formula & space group & functional & remark & bulk modulus [GPa] & lab value \\
\hline
PtSr$_{3}$O$_{4}$ & I4/mmm, no. 139 & DFT-PBEsol & - & 104 & - \\
GaSr$_{3}$O & Pm-3m, no. 221 & PET-OMAD-S (machine-learned potential) & - & 41 & - \\
Zn$_{2}$MgSr & Amm2, no. 38 & DFT-HSE06 & - & 29 & - \\
FeRuHfSc & F-43m, no. 216 & DFT-PBEsol & - & 172 & - \\
B$_{3}$GaAlSb$_{5}$ & R3m, no. 160 & PET-OMAD-S (machine-learned potential) & - & 72 & - \\
ordered Sr$_{0.8}$Ca$_{0.2}$S & I4/mmm, no. 139 & DFT-PBEsol & - & 55 & - \\
PtNb$_{3}$Hf$_{2}$ & R-3m, no. 166 & DFT-HSE06 & - & 176 & - \\
SrPtZn & P-6m2 & DFT-PBEsol & - & 66 & - \\
WNbMo$_{8}$ & P-1, no. 2 & DFT-PBEsol & - & 275 & - \\
HfSrP$_{2}$O$_{8}$ & P-3, no. 147 & DFT-HSE06 & - & 67 & - \\
Nb$_{2}$SrSe$_{6}$ & C2/m, no. 12 & SevenNet-0 (machine-learned potential) & - & 38 & - \\
Mo$_{3}$W$_{2}$Ta & P4/mmm, no. 123 & DFT-PBEsol & - & 284 & - \\
Ag$_{2}$Te & P2$_{1}$2$_{1}$2$_{1}$, no. 19 & PET-OMAD-S (machine-learned potential) & - & 63 & Ag2Te (monoclinic beta-Ag2Te, P21/c): bulk modulus 66.48 GPa (powder, 300 K, high-pressure XRD) \\
ZrNiCuAl & P-3m1 & PET-OMat-S (machine-learned potential) & - & 133 & - \\
Si$_{2}$Ge$_{3}$C & Imm2, no. 44 & SevenNet-l3i5 (machine-learned potential) & doubtful: it relaxed to a cell whose proportions differ from the given one's by over 8% & 73 & - \\
GaAl$_{4}$NAs$_{4}$ & I-4, no. 82 & PET-OMAD-S (machine-learned potential) & - & 84 & - \\
Y$_{2}$S$_{2}$Se & Immm, no. 71 & DFT-PBEsol & - & 54 & - \\
HgY & Pm-3m & PET-OMAD-S (machine-learned potential) & - & 67 & - \\
V$_{3}$TaNb$_{2}$ & R-3m, no. 166 & DFT-PBEsol & - & 197 & - \\
PtRuMoTi & Pmmm, no. 47 & DFT-PBEsol & - & 261 & - \\
ordered Mg$_{0.6}$Zn$_{0.2}$Cd$_{0.2}$ & Imm2, no. 44 & HSEsol & - & 48 & - \\
ScLiFr$_{2}$Br$_{2}$Cl$_{4}$ & I4/mmm, no. 139 & PET-MAD-S 1.6 (machine-learned potential) & - & 24 & - \\
AuBaGe$_{3}$ & I4mm, no. 107 & DFT-PBEsol & - & 73 & - \\
LaSiGe & P6/mmm & DFT-PBEsol & - & 74 & - \\